cubic MgZrCuAg in F-43m, no. 216 was studied in optB86b-vdW, where its computed electronic band gap equals 0.00 eV.
Experiment gives SiC (8H, P63mc) at ambient pressure a band gap of 2.86 eV (indirect, exciton gap). 8H-silicon carbide in P6_3mc, no. 186 (external pressure of 5 GPa) was studied in LDA, where its computed electronic band gap equals 1.72 eV.
monoclinic InAsS in P2_1/m, no. 11 (+2.4% uniaxial deformation along [100]) was studied in r2SCAN+SOC, where its computed electronic band gap equals 0.00 eV.
Within HSE06, hexagonal ScTa3Zr2 in P-62m, no. 189 is found to have a computed electronic band gap of 0.00 eV.
Within HSE06, tetragonal Si13C in I-4m2, no. 119 (keeping the Ge13C lattice) is found to have a computed electronic band gap of 0.61 eV.
Within HSE06, InNiVBr6 in P312 (remark: not the ground state) is found to have a computed electronic band gap of 0.00 eV.
cubic Cs2AgRhCl6 in Fm-3m, no. 225 was studied in HSE06, where its computed electronic band gap equals 2.32 eV.
Within PBEsol, L10 AuCu in P4/mmm, no. 123 (+2% [110] uniaxial strain, lateral dimensions fixed) is found to have a computed electronic band gap of 0.00 eV.
hexagonal Ti3AsN in P6_3/mmc, no. 194 was studied in MS2, where its computed electronic band gap equals 0.00 eV.
Experiment gives NbB2 (phase not stated) a band gap of 0 eV (metallic, no gap). Within PBEsol+DMFT, hexagonal niobium diboride (NbB2) in P6_3/mmc, no. 194 is found to have a computed electronic band gap of 0.00 eV.
Experimentally, unstrained AgAlO2 (3-layer polytype, R-3m) has a band gap of 3.2 eV (powder, diffuse reflectance). delafossite silver aluminate in R-3m, no. 166 (-1.6% equibiaxial strain in (0001)) was studied in HSE06, where its computed electronic band gap equals 2.80 eV.
tetragonal ordered InP0.5As0.25Sb0.25 in P-42m, no. 111 was studied in TASK, where its computed electronic band gap equals 0.69 eV.
rhombohedral MnCo4Ga3 in R-3m, no. 166 was studied in r2SCAN+rVV10, where its computed electronic band gap equals 0.00 eV.
Within HSE06, rhombohedral BaPd2Zn in R-3m, no. 166 is found to have a computed electronic band gap of 0.00 eV.
monoclinic LaZnHfAs3 in P2_1/m, no. 11 was studied in HSE03, where its computed electronic band gap equals 0.00 eV.
Within LDA, cubic MgScIrNi in F-43m, no. 216 is found to have a computed electronic band gap of 0.00 eV.
Within TM, orthorhombic La3Y3In3Mg2Al in Imm2, no. 44 is found to have a computed electronic band gap of 0.00 eV.
rhombohedral Na2IrNi in R3m, no. 160 was studied in r2SCAN+D3(BJ), where its computed electronic band gap equals 0.00 eV.
Zr2NbB6 in P6/mmm was studied in LDA (VWN)+SOC, where its computed electronic band gap equals 0.00 eV.
orthorhombic SrYAgSSe2 in Cmcm, no. 63 was studied in r2SCAN, where its computed electronic band gap equals 1.84 eV.
rhombohedral Cu3VS3Se in R3m, no. 160 (+0.75% uniaxial deformation along [11-20]) was studied in PBEsol, where its computed electronic band gap equals 0.94 eV.
cubic ordered Zn0.75Hg0.25Sn2 in Pm-3m, no. 221 was studied in HISS, where its computed electronic band gap equals 0.00 eV.
Within WC, cubic MnPd3 in Pm-3m, no. 221 (keeping the MnNi3 lattice) is found to have a computed electronic band gap of 0.00 eV.
Measurements on unstrained CuNbO3 (C2/m) find a band gap of 2.0 eV. monoclinic CuNbO3 in C2/m, no. 12 (-1% equibiaxial strain in (001)) was studied in HSE06, where its computed electronic band gap equals 2.43 eV.
Within HSE06, monoclinic ordered Pd2In0.5Ga0.5Al2 in C2/m, no. 12 (-2% uniaxial deformation along [001]) is found to have a computed electronic band gap of 0.00 eV.
Experiment gives BeO (wurtzite, P63mc) a band gap of 10.6 eV. Within GW (G0W0 from HSE06), zinc-blende beryllium oxide is found to have a computed electronic band gap of 10.00 eV.
Within vdW-DF-cx, LaMnSi in P4/nmm is found to have a computed electronic band gap of 0.00 eV.
Within HSE06, monoclinic InSeS in P2_1/c, no. 14 is found to have a computed electronic band gap of 2.14 eV.
Measurements on Cu2ZnSnSe4 (I-4) at ambient pressure find a band gap of 1.0 eV. kesterite CZTSe in I-4, no. 82 (external pressure of 3 GPa) was studied in HISS+SOC, where its computed electronic band gap equals 1.19 eV.
triclinic LiF2 in P-1, no. 2 was studied in PBEsol, where its computed electronic band gap equals 2.59 eV.
Within HSE06, cubic LiTaOsGe in F-43m, no. 216 is found to have a computed electronic band gap of 1.23 eV.
orthorhombic Ti3TaIr2 in Cmmm, no. 65 was studied in WC, where its computed electronic band gap equals 0.00 eV.